Computed values

Calculations on ordered HgPbS0.5Se1.5 in No. 156 with r2SCAN yield a ΔHf of -0.34 eV atom⁻¹. Calculations on NaAgMnTe2 in Cm with r2SCAN yield a total magnetic moment per atom of 0.00 μB/atom. With r2SCAN, we obtain for ZrTaCSn in No. 156 (P3m1 ordering, 17% unlike pairs) a V/N of 16.8 Å^3/atom. Calculations on Ba2LaTaO6 in No. 14 ([001]–[010] shear strain: +2.25%) with PBEsol yield an electron effective mass of 0.73 m_0. With HSE06, we obtain for LaCdIn in P63mc a density of states within about 0.2 eV of the Fermi energy of 0.112 states/eV per atom. Calculations on ZrMoSi in No. 189 with LDA yield a density of states within about 0.2 eV of the Fermi energy of 1.076 states/eV per atom. Calculations on Pd5Mn in No. 65 with SOGGA yield a density of states within about 0.2 eV of the Fermi energy of 1.151 states/eV per atom, a spin polarization P close to the Fermi level of 7.34 % and a largest atomic spin magnetic moment of 3.897 μ_B. With PBEsol, we obtain for TlHgBr3 in No. 221 a ΔHf of -0.63 eV atom⁻¹. With LDA, we obtain for WNi7 in No. 225 (+0.8% strain applied along the [111] axis) a calculated VBM–CBM gap of 0.00 eV. With PBEsol, we obtain for PbHg4S5 in No. 139 (under 1 GPa) a V/N of 21.1 Å^3/atom. With LDA, we obtain for LaYCN2O2 in No. 156 (remark: doubtful) a harmonic mean of the directional hole effective masses of 2.291 m_0. Calculations on InBi in No. 136 with B1WC (remark: doubtful: the run may have ended in a false, metastable or unconverged electronic or spin state) yield a calculated smallest direct gap of 0.307 eV. With r2SCAN, we obtain for Ca2Cd3Cu2 in No. 12 (biaxial ε∥ = +1.6%, (001) plane) a density of states within about 0.2 eV of the Fermi energy of 0.452 states/eV per atom, an elastic strain energy of 2.361 meV per atom and a mean in-plane stress (negative in compression) of 1.091 GPa. Calculations on Zn3Sn2Se2Te3 in No. 12 with PBEsol yield a mean bond length between the Zn site and its 6 nearest neighbours of 2.815 angstrom. Calculations on HgS in No. 156 with HSE06 yield a calculated VBM–CBM gap of 0.41 eV. In experiments on HgS (P3121), the band gap is 2.1 eV (red form). With HSE06, we obtain for LiLuRhSb in No. 216 a minimum optical phonon frequency ω_min at the Γ point (imaginary modes negative) of 143.2 cm-1. Calculations on ScSi2 in No. 191 with r2SCAN yield a V/N of 16.9 Å^3/atom. Experiment gives it a volume of 15.02 Å³/atom (diffraction). Calculations on Ruddlesden-Popper Sr2SnO4 in No. 139 (under 3 GPa) with WC yield a harmonic mean of the directional hole effective masses of 1.329 m_0. With rVV10, we obtain for C6H4S4 in No. 14 (under 6 GPa) a harmonic mean of the directional hole effective masses of 1.423 m_0. Calculations on ZrRuCoMg in No. 216 with PBEsol yield a single-crystal elastic constant C44 of 71.11 GPa, a νH of 0.303, a longitudinal wave velocity of the polycrystalline aggregate of 5.692 km/s, a transverse sound velocity vt of the polycrystalline aggregate of 3.027 km/s and a Debye characteristic temperature from elastic data of 408.5 K. With PBEsol, we obtain for MgAg2Zn in P4/mmm (on the lattice of MgAg2Sn) (remark: doubtful) a ⟨vF⟩ of 11.57 10⁵ m/s. Calculations on ZrSe2O6 in P-3m1 (+3% biaxial strain in the (0001) plane, other dimensions held) with LDA yield a calculated VBM–CBM gap of 3.47 eV. With rVV10, we obtain for Sn3Se4 in No. 14 an incompressibility of 35 GPa. With LDA, we obtain for CsNa2BiSe4 in No. 121 an electron effective mass of 0.56 m_0.